First-principles data

formula & space group & system & functional & remark & result & experiment \\
\hline
SnSi₃ & Imm2 & - & PBEsol & doubtful: the gap is so narrow that the bands may be crossed or inverted & calculated minimum direct band gap 0.197 eV & - \\
BeCN₂ & I4̄m2 & +1% [001] uniaxial strain & r2SCAN & - & calculated minimum direct band gap 4.447 eV & - \\
CsSnSe₃ & P1̄ & - & HSE06 & - & calculated minimum direct band gap 2.235 eV & - \\
paraelectric BaAl₂O₄ & - & under uniaxial strain of +1.5% in the [11̄00] direction, other dimensions fixed & r2SCAN & - & calculated minimum direct band gap 4.628 eV & unstrained BaAl2O4 (P63): band gap = 5.8 eV (approximate) \\
Zn₆S₅Te & Cm & - & HSE06 & - & calculated minimum direct band gap 1.808 eV & - \\
B₂PAs & P4̄m2 & -0.75% (100) biaxial strain & HSE06 & - & calculated minimum direct band gap 1.871 eV; strain energy E_s 1.864 meV atom⁻¹; average in-plane stress (tensile positive) -3.214 GPa & - \\
AlB₃N₄ & P4̄m2 & at 6 GPa & DD-r²SCANH & - & calculated minimum direct band gap 5.667 eV & - \\
Au₂ZnSiS₄ & Pmn2₁ & - & HSE06 & - & calculated minimum direct band gap 2.557 eV & - \\
In₅P₃As₂ & I4̄m2 & - & LDA & - & calculated minimum direct band gap 0.173 eV & In5P3As2 (alloy, F-43m): band gap = 0.93 eV (film, 4 K, photoluminescence) \\
KLi₂SbS₄ & I4̄2m & +1.5% shear deformation between [110] and [001] & HSE06 & - & calculated minimum direct band gap 3.297 eV & - \\
YAlSe₃ & R3m & lattice parameters set to BiAlSe₃ values & TASK & - & calculated minimum direct band gap 3.261 eV & - \\
BaCdOPo & P63mc & - & DD-RSH-CAM & doubtful: the k-mesh, or the interpolation on it, may be too coarse & calculated minimum direct band gap 1.595 eV & - \\